Calculated properties

* trigonal GeTi3O8 [No. 149], -4.5% uniaxial strain along [0001], other dimensions held: PET-OMat-S+D3(BJ) (machine-learned potential) lowest optical phonon frequency at Γ (imaginary shown as negative) -66.10 cm^-1
* aluminium nitride, +1% biaxial strain in the (10-10) plane: B3LYP theoretical band gap 5.91 eV; vs lab value: unstrained AlN (wurtzite, P63mc): band gap = 6.2 eV (300 K, direct)
* tetragonal SnZnTe2 (tin zinc telluride) [No. 115]: DFT-LDA atomic volume 34.3 Å³ per atom
* hexagonal ordered W0.5Mo0.5SSe [No. 187], -1% uniaxial strain along [1-100]: PBE+D3(BJ) atomic volume 18.3 Å³ per atom
* gallium(III) antimonide, +2.4% biaxial strain in the (110) plane: DFT-LDA calculated density 5.527 g cm⁻³, nearest-neighbor distance averaged over all atoms 2.641 Å, shortest Sb–X distance (X in the first shell) 2.641 Å, longest Sb bond length in the first coordination shell 2.668 Å, out-of-plane strain ε⊥ for the (110) orientation -1.214 %; vs lab value: unstrained GaSb (cubic, F-43m): density = 5.61 g/cm³
* InAlCdO4 [R3m]: DFT (PBEsol) (remark: doubtful) orientationally averaged effective hole mass (harmonic average) 2.562 m₀
* orthorhombic AgLiS (silver lithium sulfide) [No. 63], +2% biaxial strain in the (010) plane: DFT-LDA lattice parameter a 4.597 Å, b-axis lattice constant 6.311 Å, c-axis lattice parameter 7.250 Å, calculated density 4.638 g cm⁻³, nearest-neighbor distance averaged over all atoms 2.366 Å, shortest Li–X distance (X in the first shell) 2.397 Å
* elemental rhodium: vdW-DF-cx B0 293 GPa; vs lab value: bulk modulus = 270.4 GPa (measurement temperature between 1 and 300 K)
* tetragonal ordered Ge0.5Si2.5N4 [No. 82], +0.8% biaxial strain in the (001) plane: HSE06@PBE theoretical band gap 5.00 eV
* tetragonal ZrSi4C5 [No. 82]: SevenNet-l3i5 (machine-learned potential) atomic volume 11.3 Å³ per atom
* BiSb3Te6, free-standing 2D crystal: DFT (PBEsol) electron affinity 4.52 eV
* ordered InTe0.25Se0.25S0.5, free-standing 2D crystal, -2% uniaxial strain in its plane, at right angles to a shortest lattice vector: r2SCAN meta-GGA (remark: doubtful) electron affinity 4.28 eV
* rhombohedral potassium metaniobate, +2% uniaxial strain along [0001]: DFT (PBE) (remark: without LO-TO splitting) highest phonon wavenumber at q = 0 (without LO–TO splitting) 606 cm^-1; vs lab value: unstrained KNbO3 (R3m): highest zone-centre phonon = 600 cm⁻¹ (A1(TO) frequency)
* tetragonal Cu2TlSe2 (copper thallium selenide) [No. 139]: PET-OMat-S (machine-learned potential) enthalpy of formation -0.25 eV atom⁻¹; vs lab value: formation enthalpy = -118.6 kJ/mol (298 K, EMF of cells with a Cu+ solid electrolyte)
* orthorhombic ordered W0.5Mo0.5O3 [No. 38], +1.5% uniaxial strain along [010]: r2SCAN meta-GGA atomic volume 14.2 Å³ per atom
* trigonal TaMoCN [No. 156]: DFT (PBE) (remark: doubtful: it includes the strain energy of another functional's geometry) enthalpy of formation -0.44 eV atom⁻¹
* tetragonal Ba2Mn3As2O2 [No. 139]: r2SCAN meta-GGA (remark: not the ground state) magnetization M 1.10 μB/atom
* cuprite red copper oxide: rigid-ion Morse (force field) lowest optical phonon frequency at Γ (imaginary shown as negative) -32.60 cm^-1
* CrNbAs2Cl2 [P2/m]: DFT (PBEsol) magnetization M 0.00 μB/atom
* tetragonal InGaO3 (indium gallium oxide) [No. 140], at 5 GPa: HSE06@PBE theoretical band gap 1.91 eV; vs lab value: InGaO3 (β-Ga2O3 type, C2/m) at ambient pressure: band gap = 3.3 eV (approximate)
* monoclinic ordered Mg0.2Zn0.8O [No. 12], -1.5% biaxial strain in the (001) plane: r2SCAN meta-GGA (remark: doubtful) orientationally averaged effective hole mass (harmonic average) 0.878 m₀
* cubic Mn-Fe-Pd compound MnFePd6 [No. 225]: DFT (PBEsol) enthalpy of formation -0.14 eV atom⁻¹
* orthorhombic Mg3SeTe2 [No. 44]: r2SCAN meta-GGA theoretical band gap 2.77 eV
* trigonal ordered NbS0.25Se1.75 [No. 156], -3% biaxial strain in the (0001) plane, other dimensions held: rev-vdW-DF2 near-Fermi-level density of states (DOS, window half-width ≈ 0.4 eV) 0.674 states/eV per atom